Simulation summary

formula & space group & experiment & theory & remark & result \\
\hline
orthorhombic B2Mo2Ni & - & density 8.4 g/cm³ & r2SCAN meta-GGA & - & calculated density 8.85 g cm⁻³; energy relative to the most stable decomposition products -24 meV atom⁻¹; cohesive energy of the solid 6.16 eV atom⁻¹; DOS(EF) 0.35 per eV per atom \\
Fm-3m CaF2(110) on Pmc21 AlGaN2(100) [wurtzite (11-20)], fit 2 & - & - & r²SCAN+rVV10 & - & ideal work of separation (W_sep) 1.51 J/m^2; d_min (film–substrate) 1.85 angstrom; interface dipole barrier -2.71 eV \\
tetragonal RbAlF4(001)/orthorhombic Ca2Ge(001) interface & - & - & r²SCAN+rVV10 with HSE06 band edges & - & band offset VBM(RbAlF4) − VBM(Ca2Ge) -5.35 eV; band offset CBM(RbAlF4) − CBM(Ca2Ge) 3.62 eV \\
R-3c Ga2O3(01-12) on P-43m Cu3NbS4(110) & - & - & r²SCAN+rVV10 with HSE06 band edges & - & band offset VBM(Ga2O3) − VBM(Cu3NbS4) -2.37 eV; band offset CBM(Ga2O3) − CBM(Cu3NbS4) -0.313 eV \\
Gd5Si3/Si(111) & - & - & r²SCAN with HSE06 band edges & 4f levels left out & n-SBH 0.270 eV; p-SBH 0.849 eV \\
Na3CuTa4O12 & Pm & - & r2SCAN meta-GGA & - & shear modulus μ 91 GPa; Young modulus 226 GPa \\
PtSeTe/MoSSe bilayer & - & - & r²SCAN+rVV10 & - & interface binding energy 15.9 meV/Å²; interlayer distance 3.70 angstrom; interfacial dipole step ΔV -0.0505 eV \\
P-1 Ca2V2O7(100) on R-3c Al2O3(01-12) & - & - & r²SCAN+rVV10 with HSE06 band edges & - & band offset VBM(Ca2V2O7) − VBM(Al2O3) -0.0152 eV; band offset CBM(Ca2V2O7) − CBM(Al2O3) -3.70 eV \\
B1 LiF(100)/SiO2(100) [P41212] interface & - & - & r²SCAN+rVV10 with HSE06 band edges & - & band offset VBM(LiF) − VBM(SiO2) -1.29 eV; band offset CBM(LiF) − CBM(SiO2) 3.00 eV \\
rutile-type IrO2(101) deposited on monoclinic ZrO2(110) & - & - & r²SCAN+rVV10 & this method failed a lab check: work of separation & ideal work of separation (W_sep) 1.61 J/m^2 \\
tetragonal SnO2(101)/monoclinic ZrO2(110) interface & - & - & r²SCAN+rVV10 with HSE06 band edges & - & band offset VBM(SnO2) − VBM(ZrO2) -0.178 eV; band offset CBM(SnO2) − CBM(ZrO2) -2.53 eV \\
C2/m Ni3Sn4(100) on Pnma Sb2S3(101) & - & - & r²SCAN+rVV10 with HSE06 band edges & this method failed a lab check: a barrier's change between two metals on one substrate & n-SBH 0.861 eV; p-SBH 0.924 eV \\
RuO2(110)/single-layer PtS2 junction & - & - & r²SCAN+rVV10 with HSE06 band edges & this method failed a lab check: a barrier's change between two contacts, against spectra & n-SBH 1.32 eV; p-SBH 1.33 eV \\
cubic ZrMo2(100) deposited on trigonal BaSb2O6(10-12) & - & - & r²SCAN+rVV10 & - & d_min (film–substrate) 1.84 angstrom; interface dipole barrier -0.608 eV \\
face-centered cubic Pt(100)/cubic AlAs(100) stack, coincidence cell 2 & - & Pt on AlAs: Schottky barrier for electrons 1 eV ((110) face, 300 K, n-type, atomically clean surface, photoresponse) & r²SCAN+rVV10 with HSE06 band edges & this method failed a lab check: a barrier's change between two metals on one substrate & n-SBH 1.26 eV; p-SBH 0.716 eV \\
AlB2-type B2Hf & - & formation enthalpy -336.1 kJ/mol & r2SCAN meta-GGA & - & E_form -1.07 eV atom⁻¹ \\